r2SCAN+D3(BJ) predicts that TiSn4S4Se6 (P3m1) (ε_biax = +2.25% in the (0001) plane) has an E_strained − E_unstrained of 10.62 meV/atom and a mean in-plane normal stress in the tension-positive convention of 3.008 GPa. PBEsol predicts that SrBa3O4 (Pm-3m) has a ΔH_f of -2.62 eV atom⁻¹. BEEF-vdW gives SnHgAg2S3Se (Cm) (-1% axial strain in the [010] direction) an E_strained − E_unstrained of 0.326 meV/atom and a uniaxial tensile stress (negative in compression) of -0.371 GPa. HISS predicts that Si2CN4 (Aea2) (-1.2% axial strain in the [100] direction) has a lowest zone-centre optic mode frequency (negative when imaginary) of 106.9 1/cm. PET-OMAD-S (machine-learned potential) gives CuSi2P3 (Imm2) (ε_biax = -3% in the (100) plane) an average volume per atom of 17.1 A^3/atom. r2SCAN+D3(BJ) predicts that Cd6S5Se (P31m) has a direction-averaged hole mass m_h (harmonic mean) of 0.397 m0. r²SCAN gives copper indium sulfide (R3m) a lowest zone-centre optic mode frequency (negative when imaginary) of 44.19 1/cm. LDA gives ZnIrCa2C (P4/mmm) a theoretical bandgap energy of 0.00 eV. PET-OMat-S+D3(BJ) (machine-learned potential) gives GaCa2AgSe4 (I-42m) an elastic stiffness c11 of 46.36 GPa, an elastic stiffness c12 of 41.51 GPa, an elastic stiffness c13 of 39.27 GPa, an elastic stiffness c33 of 50.83 GPa and an elastic stiffness c44 of -2.17 GPa. PBEsol gives LiSrSb (P4/nmm) an average volume per atom of 27.0 A^3/atom. In the lab, LiSrSb (Pnma) shows a volume of 27.29 Å³/atom (diffraction). r2SCAN+D3(BJ) predicts that InCa2O3Cl (P4/nmm) has an average volume per atom of 15.9 A^3/atom. PET-MAD-S 1.6 (machine-learned potential) gives Zn2Au2CaBa (P-3m1) an average volume per atom of 24.6 A^3/atom. PBEsol predicts that Hf2BaAs2 (I4/mmm) has an elastic stiffness c33 of 86.31 GPa, an elastic stiffness c44 of 38.86 GPa, a ħω_p (directional average) of 3.949 eV, a Drude ħω_p (ab-plane component) of 4.112 eV, a bare c-axis plasma frequency ω_p,c of 3.600 eV and a direction-averaged ρλ of 14.38 10⁻¹⁶ Ω m². HSE06 gives Ni2RuMgC (P4/mmm) a theoretical bandgap energy of 0.00 eV. MACE-MPA-0+D3(BJ) (machine-learned potential) predicts that Ga2TeS (P63mc) (+0.8% biaxial strain in the (0001) plane) has an average volume per atom of 26.2 A^3/atom. SCAN+rVV10 gives half-Heusler IrZrAs (F-43m) a ΔH_f of -1.12 eV atom⁻¹.